First-principles data

Cd$_2$HgZnS$_4$ [P-4m2] was studied in Stillinger-Weber (force field), where its c$_{44}$ equals 32.96 GPa, its Hill-averaged Poisson ratio equals 0.298, its polycrystalline longitudinal sound velocity equals 4.522 km s⁻¹, its transverse sound velocity v$_t$ of the polycrystalline aggregate equals 2.424 km s⁻¹ and its θ$_D$^el equals 281.2 K.
Nb4Cr [R-3m] was studied in DFT-PBEsol, where its bulk modulus equals 193 GPa.
Within AM05, Ti4Ru3Al [P4/mmm] is found to have a formation energy of -0.62 eV per atom.
Nb$_4$CN [I-4m2] was studied in PET-OMAD-S (machine-learned potential), where its lowest Γ-point phonon frequency excluding acoustic modes (imaginary reported as negative) equals 147.1 cm^-1.
Within GW (G0W0@r²SCAN), Mg$_5$CdZn$_2$O$_8$ [P4/mmm] is found to have a computed minimum vertical band gap of 4.783 eV.
AlTiZnGa [Pmmm] was studied in DFT-HSE06, where its mean atomic volume equals 15.0 Å^3/atom.
Within DFT-HSE06, BaLa$_2$O$_2$ [I4/mmm] is found to have a lowest Γ-point phonon frequency excluding acoustic modes (imaginary reported as negative) of 15.87 cm^-1.
Within DFT-PBEsol, W4Ti2C3Si3 [P3m1] is found to have a computed VBM–CBM gap of 0.00 eV.
Within DFT-r2SCAN, SrZnHgAl$_2$ [Cmcm] is found to have a formation energy of -0.36 eV per atom.
Within DFT-r2SCAN, MnFeIrSn [Pmmm] is found to have a mean atomic volume of 15.1 Å^3/atom.
Within PET-OMAD-S (machine-learned potential), Ca$_3$Si$_5$ [P-62m] is found to have a mean atomic volume of 21.3 Å^3/atom.
MgZnTe$_2$ [I-42d] was studied in DFT-r2SCAN, where its formation energy equals -0.80 eV per atom.
2H-silicon carbide [P6$_3$mc] was studied in DFT-r2SCAN, where its computed VBM–CBM gap equals 2.65 eV. Experiment gives SiC (P63mc) a band gap of 3.3 eV (2H, 298 K, indirect, approximate).
Within TPSS, TaW2 [Fd-3m] (on the lattice of TaV2) is found to have an electronic DOS in a window of about ±0.2 eV centered on the Fermi energy of 0.889 states/eV per atom.
Within DFT-r2SCAN, Sn$_2$HfSiO$_8$ [Cmmm] is found to have a mean atomic volume of 11.0 Å^3/atom.
Mn$_2$Fe$_2$In$_3$Ga [Fmmm] was studied in DFT-PBEsol (remark: not the ground state), where its electronic DOS in a window of about ±0.4 eV centered on the Fermi energy equals 0.823 states/eV per atom, its spin polarization P close to the Fermi level equals -40.80 %, its Voigt–Reuss–Hill shear modulus equals 51.46 GPa, its Hill-averaged Young's modulus equals 131.0 GPa, its frequency of the highest optical mode at Γ in the computed cell equals 264.4 cm^-1 and its maximum site-projected spin moment equals 3.010 μB.
HfRh$_2$Ga [I4/mmm] was studied in DFT-PBEsol, where its mean atomic volume equals 15.1 Å^3/atom.
PtS2 [P63mc] was studied in rVV10 (remark: doubtful: two programs disagree under rVV10), where its κ$_L$,c(300 K) equals 3.504 W/m-K. Experimentally, PtS2 (P-3m1) has a thermal conductivity of 85.6 W/(m K) (film, 4 nm, in the basal plane, 295 K, optothermal Raman).
Ba$_3$CdO$_4$ [Cmmm] was studied in DFT-r2SCAN (remark: doubtful: two programs disagree under PBEsol), where its mean distance to the closest neighbouring atom equals 2.463 angstrom.
RbLiCdO$_2$ [C2/m] (+1% (001) biaxial strain) was studied in DFT-PBEsol, where its lowest Γ-point phonon frequency excluding acoustic modes (imaginary reported as negative) equals 50.07 cm^-1, its mean high-frequency relative permittivity equals 3.952 and its directionally averaged long-wavelength refractive index equals 1.988.
CaPbF$_4$ [P4/mmm] was studied in rMS-RPBEl, where its E$_{mix}$ (ref. CaF$_2$ and PbF$_2$, both Fm-3m) equals 14.64 meV/atom.
Pb$_2$SnSTe$_2$ [P-3m1] was studied in DFT-PBEsol, where its electron effective mass equals 0.13 m_e.
CaCu$_4$Cd [F-43m] was studied in mBEEF, where its mean atomic volume equals 15.7 Å^3/atom.
Within DFT-PBEsol, In$_2$Ga$_3$P$_3$Te$_3$ [Pmm2] is found to have a formation energy of -0.28 eV per atom.